First-principles data

Calculations on BaTiPb2O6 (space group P4mm) with PBEsol0 yield a calculated band gap of 2.23 eV.

With N12, we obtain for Cu₃ZnGa₂ (space group P4/mmm) a calculated band gap of 0.00 eV.

With DFT-HSE06, we obtain for SrPbMgO₂ICl (space group Cm) (on the lattice of SrPbCdO2ICl) a calculated band gap of 3.88 eV.

Calculations on Fe₂AlB₂ (space group Cmmm) with DFT-HSE06 yield a calculated band gap of 0.00 eV. In the lab, it shows a band gap of 0 eV (metallic, no gap).

With DFT-PBEsol, we obtain for TiVC (space group Cm) a calculated band gap of 0.00 eV.

Calculations on magnesium fluoride (MgF₂) (space group Pa3̄) (at 2 GPa) with DFT-HSE06 yield a calculated band gap of 9.57 eV. Experiment gives MgF2 (P42/mnm) at ambient pressure an optical gap of 11.8 eV (single crystal, approximate one-photon absorption edge).

Calculations on ZrHf3Al2C2 (space group P3m1) with vdW-DF2 yield a calculated band gap of 0.00 eV.

Calculations on Mg2Cd3S5 (space group R3m) with MN15 yield a calculated band gap of 4.02 eV.

Calculations on TaMoCuPt (space group Pmmm) with DFT-HSE06 yield a calculated band gap of 0.00 eV.

Calculations on GaAl₂AsBi₂ (space group P3m1) (on the lattice of GaAl2AsSb2) with AM05 yield a calculated band gap of 0.00 eV.

Calculations on Zr₃Ag (space group Pm3̄n) with TPSS yield a calculated band gap of 0.00 eV.

With DFT-HSE06, we obtain for LaZrCo₂Ge₂ (space group P3̄m1) a calculated band gap of 0.00 eV.

With DFT (LDA), we obtain for BaSrPd2Zn2 (space group P-3m1) a calculated band gap of 0.00 eV.

Calculations on Ag₂SnPbBr₆ (space group Cm) with DFT (LDA) yield a calculated band gap of 2.00 eV.

Calculations on GaB₂N₂P (space group I4̄m2) (on the lattice of AlB2N2P) with DFT-HSE06 yield a calculated band gap of 1.80 eV.

With HISS, we obtain for In₂AlAs₃ (space group P3m1) (on the lattice of In2AlSb3) a calculated band gap of 0.00 eV.

Calculations on wurtzite aluminum antimonide (space group P6₃mc) with DFT-HSE06 yield a calculated band gap of 1.59 eV. In experiments on AlSb (F-43m), the band gap is 1.6 eV.

With DFT-HSE06, we obtain for Ti₄Al₃ (space group P6/mmm) (+4.5% shear strain between [1-100] and [0001]) a calculated band gap of 0.00 eV.

Calculations on tin carbide (SnC) (space group P3m1) (+2.4% biaxial strain in the (0001) plane, other dimensions held) with PBEsol0 yield a calculated band gap of 1.87 eV.

With DFT-PBEsol, we obtain for Li₃NbS₃Te (space group R3m) (+2% biaxial strain in the (0001) plane) a calculated band gap of 2.23 eV.

Calculations on NbTe₂Br₂ (space group P1̄) (+4.5% biaxial strain in the (001) plane) with GLLB-SC yield a calculated band gap of 0.96 eV.

With DFT-r2SCAN, we obtain for Rb₄AuCl₃ (space group Cmmm) a calculated band gap of 3.75 eV.

Calculations on WSnS2Se2 (space group R3m) with DFT (LDA) yield a calculated band gap of 0.00 eV.

With LC-ωPBE, we obtain for rutile (titanium dioxide) (+5.4% shear strain between [110] and [001]) a calculated band gap of 8.73 eV. Experimentally, unstrained TiO2 (rutile, P42/mnm) has a band gap of 3.03 eV (direct forbidden).